First-principles data

| Compound | Space group | Case | expt. | Method | Volume [Å3/atom] |
|---|---|---|---|---|---|
| SrSn2Ge2 | P-3m1 | - | - | WC | 27.6 |
| chalcopyrite MgSnAs$_2$ | - | - | - | PET-OMAD-S (machine-learned potential) | 27.6 |
| ordered SrSn$_2$Sb$_{0.5}$As$_{1.5}$ | Cm | - | - | r2SCAN meta-GGA | 29.2 |
| RuPt2AgAl2 | P-4m2 | - | - | r²SCAN+SOC | 17.5 |
| GaBP$_2$ | R3m | - | - | DFT-LDA | 15.6 |
| KAgTe | P$\bar{6}$m2 | - | - | DFT (PBEsol) | 31.5 |
| Sc$_2$S$_3$ | Pnma | - | - | SevenNet-l3i5 (machine-learned potential) | 18.7 |
| Hg4OTe3 | P3m1 | - | - | HSE06 hybrid DFT | 30.7 |
| cubic antiperovskite Ba$_3$SnO | - | - | volume = 32.34 Å³/atom (diffraction) | PET-OMAD-S (machine-learned potential) | 31.6 |
| BaMg$_2$Cu$_2$ | I4/mmm | - | - | HSE03+SOC | 24.5 |
| Ge9Si | I-4 | - | - | HSE06 hybrid DFT | 22.6 |
| LaNiSn | P6$_3$/mmc | - | - | DFT (PBEsol) | 22.9 |
| GaPO$_4$ | I$\bar{4}$ | +1% uniaxial strain parallel to [110] | unstrained GaPO4 (P3121): volume = 12.74 Å³/atom (293 K, diffraction) | vdW-DF3-opt2 | 14.4 |
| W$_2$MoSi$_2$C$_5$ | P3m1 | - | - | HSE06 hybrid DFT | 11.7 |
| TiWCu | I4mm | - | - | MS0 | 14.4 |
| Y$_2$ZnAl | P4/mmm | - | - | rSCAN | 23.0 |
| Al$_5$N$_2$P$_2$Sb | R3m | - | - | optB88-vdW | 17.8 |
| half-Heusler LuNiSb | F-43m | - | volume = 20.04 Å³/atom (diffraction) | r2SCAN meta-GGA | 20.1 |
| Ta$_2$V$_2$WCr | P4mm | - | - | r²SCAN+rVV10 | 14.9 |
| CsRb$_2$PF$_6$ | R3 | - | - | mBEEF | 21.3 |
| ordered Cd$_{0.75}$Zn$_{0.25}$Te | Amm2 | - | - | r²SCAN+rVV10+SOC | 32.9 |
| Al$_4$Pt$_2$GaSi | P$\bar{6}$m2 | - | - | HSE06 hybrid DFT | 15.9 |
| Ba$_2$MgIn$_3$ | Cm | - | - | r2SCAN meta-GGA | 33.1 |
| CoRuAg | I4mm | - | - | PET-OMat-S (machine-learned potential) | 14.1 |
| Ag$_2$Al$_2$S$_3$O | Pc | - | - | r2SCAN meta-GGA | 19.1 |
| Ir$_3$Li | P4/mmm | - | Ir3Li (Imm2): volume = 13.57 Å³/atom (diffraction) | DFT (PBEsol) | 13.5 |
| Ir | Cmcm | - | Ir (Fm-3m): volume = 14.15 Å³/atom (diffraction) | optB86b-vdW | 14.4 |
| Ta$_4$VC$_2$N$_3$ | P3m1 | - | - | vdW-DF | 11.1 |
| RuO$_2$ | P4$_2$/mnm | - | volume = 10.45 Å³/atom (diffraction) | r2SCAN meta-GGA | 10.4 |
| Pt$_2$Cu$_5$Ni | I4/mmm | -1% (100) biaxial strain | - | r2SCAN meta-GGA | 12.2 |
| Sr$_2$SnO$_4$ | P2$_1$/m | - | - | DFT (PBEsol) | 17.6 |
| Sc3Pd2Ag | P4/mmm | - | - | HSE03 | 18.8 |